* SnPt2S2Se4 in Cm: rVV10 ΔEf -0.40 eV atom⁻¹
* CdMg₂Te₄Zn in P4̄m2, #115, under 6 GPa pressure: PBEsol mean electronic dielectric constant ε∞ 7.096, direction-averaged n(0) 2.664
* B₂CLuNi₂ in I4/mmm, #139, under uniaxial strain of +1.5% in the [001] direction, other dimensions fixed: r²SCAN N(E) within ~0.2 eV of EF 0.494 states/eV per atom, Drude plasma energy ħω_p averaged over directions 4.787 eV, ab-plane unscreened plasma frequency 4.800 eV, intraband plasma frequency ωp (E ∥ c) 4.762 eV, direction-averaged ρλ 9.624 10⁻¹⁶ Ω m², in-plane ρλ product 9.796 10⁻¹⁶ Ω m²; vs measured: B2CLuNi2 (I4/mmm): plasma energy = 3.3 eV (in the basal plane, at room temperature, by infrared reflectance, on a single crystal); unstrained B2CLuNi2 (I4/mmm): plasma energy = 4 eV (quoted from Bommeli et al. 1997)
* CdHgSTe in R3m, -3.6% biaxial strain in the (10-10) plane: r2SCAN+D3(BJ)-ATM theoretical band gap 0.00 eV
* O₂Te in Fdd2, #43, under 15 GPa pressure: rMS-RPBEl V/N 12.9 Å^3/atom; vs measured: O2Te (P41212) at ambient pressure: volume = 14.70 Å³/atom (diffraction)
* Al7P2As3Sb2 in R3m, +3% biaxial strain in the (10-10) plane, other dimensions held: HSE06 theoretical minimum direct band gap 0.910 eV, elastic strain energy 22.25 meV atom⁻¹, average of the two in-plane principal stresses (tension taken as positive) 4.662 GPa
* ZrNiAgAl in P-3m1: EAM (force field) isotropic shear modulus μ (Hill approximation) 10.50 GPa, VRH-averaged elastic modulus E 30.33 GPa, single-crystal elastic constant C11 98.85 GPa, single-crystal elastic constant C12 95.48 GPa, single-crystal elastic constant C13 70.75 GPa, single-crystal elastic constant C33 153.2 GPa
* BiSe₃Tl₃ in R3m, #160: HSE06 theoretical band gap 1.14 eV
* Ca3ZnO4 in Cmmm, -0.8% uniaxial strain along [001]: PBEsol elastic strain energy 0.379 meV atom⁻¹, applied uniaxial stress (σ > 0 for tension) -1.228 GPa
* CuLuY₂ in P4/mmm, #123: r²SCAN in-plane ρλ product 10.32 10⁻¹⁶ Ω m², product of resistivity and electron mean free path along the c direction 26.98 10⁻¹⁶ Ω m²
* BrClILa in Pm, #6: SevenNet-l3i5 (machine-learned potential) V/N 33.2 Å^3/atom
* AgGaSc in P6̄m2, #187, uniaxial strain ∥ [11̄00]: -0.75%: PBEsol frequency of the lowest Γ-point optical mode (negative values denote imaginary frequencies) 93.05 1/cm